DFT results

cuprite cuprous oxide
functional: r²SCAN+D4
effective mass of electrons: 0.90 mₑ
experimental value: electron mass 0.98 m_e (cuprite, cyclotron resonance)

Ba2ZrSnO6 (P4/mmm, #123), (001) plane strained biaxially by -1.2%
functional: DFT-LDA
effective mass of electrons: 0.31 mₑ

PbZr3O4Cl6 (Fm-3m, #225), at 12 gigapascals
functional: r²SCAN+rVV10
effective mass of electrons: 0.53 mₑ

InGaAl4As6 (C222, #21), (001) plane strained biaxially by +1.2%
functional: DFT (PBEsol)
effective mass of electrons: 0.07 mₑ

CaC2-type barium peroxide
functional: GLLB-SC
effective mass of electrons: 0.56 mₑ

NbOCl3 (P42/mnm), at 1.5 GPa
functional: DFT-LDA
effective mass of electrons: 0.94 mₑ

InGa2AlO6 (R3, #146), (0001) plane strained biaxially by +2%
functional: DFT (PBE)
effective mass of electrons: 0.22 mₑ

CrPS4 (C2/m), -2.25% biaxial strain in the (001) plane, other dimensions held
functional: rev-vdW-DF2
effective mass of electrons: 1.10 mₑ

cubic sodium tantalate (Pm-3m, #221), at 16 gigapascals
functional: r²SCAN+D3(BJ)-ATM+SOC
effective mass of electrons: 0.40 mₑ

YGa2Al3N6 (P3m1, #156), (11-20) plane strained biaxially by +1%
functional: GLLB-SC
effective mass of electrons: 0.26 mₑ

In2GaAlS5O (Cm, #8), -3.6% strain applied along the [010] axis
functional: DFT (PBEsol)
effective mass of electrons: 0.19 mₑ

AuCuIn2O4 (C2/m, #12), -0.8% strain applied along the [100] axis
functional: DFT (PBEsol)
remark: doubtful: the gap is so narrow that the bands may be inverted
effective mass of electrons: 0.61 mₑ